In experiments on WO2 (P21/c), the volume is 11.09 Å³/atom (diffraction). We ran r²SCAN on WO2 in Pa-3 and found that its volume is 10.2 Å³/atom.

In the lab, unstrained BN (F-43m) shows a volume of 5.91 Å³/atom (diffraction). We ran rev-vdW-DF2 on BN (boron nitride) in P6̄m2 (biaxial ε_∥ = +1.5%, (0001) plane) and found that its volume is 9.1 Å³/atom.

We ran LDA on Zn₂GaSi in Fm3̄m (P = 12 GPa) and found that its volume is 13.8 Å³/atom.

We ran MACE-MPA-0 (machine-learned potential) on HfCo6Ge4Si2 in P-6m2 (-1% biaxial strain in the (11-20) plane) and found that its volume is 12.7 Å³/atom.

When MoWN₂ in P6̄m2 (biaxial ε_∥ = +2.4%, (101̄0) plane) is calculated with GGA-PBEsol, the volume is 10.4 Å³/atom.

When LaBiIn2O6 in P-3m1 is calculated with MACE-MPA-0+D3(BJ) (machine-learned potential), the volume is 15.6 Å³/atom.

We ran LDA on NaCl-type hafnium carbide and found that its volume is 12.0 Å³/atom.

When RbAgVO₃ in Cmcm is calculated with PBE+U, the volume is 16.2 Å³/atom.